When unstrained InSb (F-43m) is measured, the band gap is 0.16 eV. HSE predicts that InSb (Cmcm) (biaxial ε$_∥$ = -1%, (100) plane) has a calculated E$_g$ of 0.00 eV.
SevenNet-0 (machine-learned potential) gives Bi2CF2 (P-3m1) (on the lattice of Y2CF2) an elastic modulus C$_{44}$ of 52.46 GPa, a Hill-averaged Poisson ratio of 0.394, an isotropic aggregate V$_P$ of 4.057 km/s, a polycrystalline transverse sound velocity of 1.699 km/s and a Θ$_D$ (elastic) of 231.4 K.
r²SCAN predicts that ordered SnCd$_{0.5}$Hg$_{0.5}$S$_2$ (P2/m) has an a-axis lattice constant of 6.338 Å, a cell parameter along the b axis of 3.640 Å, a c-axis lattice parameter of 9.030 Å, a crystal density of 5.410 g/cm³, a mean nearest-neighbor separation of 2.842 Å and a β (conventional cell) of 90.85 degrees.
CHGNet 0.3.0 (machine-learned potential) gives rhombohedral TaBiBa$_2$O$_6$ (+1.2% [1$\bar{1}$00]/[0001] shear strain) a strain energy of -0.159 meV atom⁻¹ and a shear stress τ of 0.197 GPa.
GGA-PBEsol gives SnSi3O8 (Immm) (-1.5% uniaxial strain along [100]) an average electron effective mass of 0.35 m0.
r²SCAN predicts that WTeO$_6$ (Cmmm) (biaxial ε$_∥$ = -0.8%, (100) plane) has an average electron effective mass of 0.39 m0.
SevenNet-0 (machine-learned potential) predicts that La4BiS7 (P-4m2) has a formation energy from the elements of -1.72 eV per atom.
PET-OMat-S (machine-learned potential) gives CoFe$_2$Pt$_3$ (Pmm2) (remark: without LO-TO splitting) a top zone-centre optical mode of 251 1/cm.
r²SCAN predicts that Ge$_{13}$C (Imm2) has a density of states within about 0.4 eV of the Fermi energy of 0.056 states/eV per atom.
GGA-PBEsol predicts that Ce$_2$STeH$_2$ (P$\bar{3}$m1) has a crystal density of 6.818 g/cm³, a mean nearest-neighbor separation of 2.527 Å, an a-axis lattice constant of 3.968 Å, a c-axis lattice parameter of 7.892 Å and a ⟨d$_{NN}$⟩ (Ce site, 3-fold coordination) of 2.293 Å.
GGA-PBEsol gives Hf4VMoN4 (Cm) a density of states within about 0.2 eV of the Fermi energy of 0.405 states/eV per atom.
BEEF-vdW gives C4H20Cl6Ir2O6 (P-1) a calculated E$_g$ of 2.13 eV.
HISS predicts that MoOF4 (C2/c) has a calculated E$_g$ of 6.43 eV.
AM05 predicts that ordered Al$_{0.5}$Ga$_{0.5}$N (P3m1) has a harmonic average of the effective mass of holes over crystal directions of 0.707 m0.
r²SCAN gives CuCd$_5$ (Cmmm) a formation energy from the elements of 0.09 eV per atom.
HSE06+D3 gives C$_4$H$_6$N$_2$Te$_2$Ge (Pmmn) a cell volume per atom of 17.6 A^3/atom.
r²SCAN predicts that ordered Mo$_{0.25}$W$_{0.75}$ (Cmcm) has a calculated E$_g$ of 0.00 eV.
GGA-PBEsol predicts that Cl3FeRb (Pm-3m) has a polycrystalline transverse sound velocity of 2.453 km/s and a Θ$_D$ (elastic) of 286.8 K.
SevenNet-0 (machine-learned potential) gives ordered AgAl$_{0.5}$In$_{0.5}$O$_2$ (P2/m) a formation energy from the elements of -1.48 eV per atom.
rVV10 predicts that C$_{16}$H$_8$N$_2$ (P$\bar{1}$) (remark: doubtful: the cell isn't fully relaxed) has an average electron effective mass of 2.20 m0.
SevenNet-0 (machine-learned potential) predicts that Cu$_7$Nb (Fm$\bar{3}$m) (biaxial ε$_∥$ = -0.8%, (001) plane) has a strain energy of 0.386 meV atom⁻¹ and a direction-averaged in-plane stress σ$_{ip}$ (positive for tension) of -0.609 GPa.
GGA-PBEsol gives AlLaF$_6$ (Fm$\bar{3}$m) (uniaxial strain ∥ [110]: -1%) (remark: doubtful) a harmonic average of the effective mass of holes over crystal directions of 5.617 m0.
r²SCAN gives AlW$_2$TaC$_2$ (P6$_3$/mmc) a cell volume per atom of 12.6 A^3/atom.
In experiments on HgI (I4/mmm) at ambient pressure, the volume is 34.92 Å³/atom (150 K, diffraction). rev-vdW-DF2 predicts that HgI (P6$_3$mc) (at p = 0.5 GPa) has a cell volume per atom of 37.9 A^3/atom.